Calculated properties

| formula | symmetry | system | method | remark | result | measured |
|---|---|---|---|---|---|---|
| Sr2UZnO6 | Fm-3m | - | DFT-r2SCAN | - | theoretical smallest direct gap 1.880 eV | - |
| CrAu4 | C2/m | - | DFT-r2SCAN | - | net magnetic moment 0.00 μB per atom | - |
| Cd4HgSe5 | I4/mmm | - | GAM | - | formation energy -0.22 eV per atom | - |
| Ni2SiO4 | Fd-3m | +3% (001) biaxial strain | rigid-ion Morse (force field) | - | volume 9.8 Å³ per atom | unstrained Ni2SiO4 (Fd-3m): volume = 9.30 Å³/atom (293 K, diffraction) |
| Mg2FeIr4Ge3 | P-4m2 | - | PET-OMat-S (machine-learned potential) | - | lowest optical phonon at the zone centre (negative if imaginary) 33.93 cm⁻¹ | - |
| C6Al2Cl10N2S4 | P-1 | pressurized to 1.5 GPa | HSE06+D3 | - | longest distance from Cl to its first shell of neighbours 2.166 Å; change in volume -11.01 % | - |
| Mg4Se2STe | I-42m | - | DFT-PBEsol | - | volume 26.8 Å³ per atom | - |
| PoSe2 | R-3m | uniaxial strain ∥ [1-100]: +1% | rev-vdW-DF2 | - | volume 29.4 Å³ per atom | - |
| Sc2O3 | C2/m | - | SOGGA11 | doubtful | mean electron effective mass 3.02 electron masses | - |
| Co6Pd2FeNi | Amm2 | - | PET-OMat-S (machine-learned potential) | - | volume 11.8 Å³ per atom | - |
| YC2 | C2/c | - | PET-OMat-S (machine-learned potential) | - | volume 14.1 Å³ per atom | YC2 (I4/mmm): volume = 13.95 Å³/atom (diffraction) |
| CsBi2 | Fd-3m | lattice fixed to that of RbBi2 | DFT (LDA) | - | bulk modulus 42 GPa | - |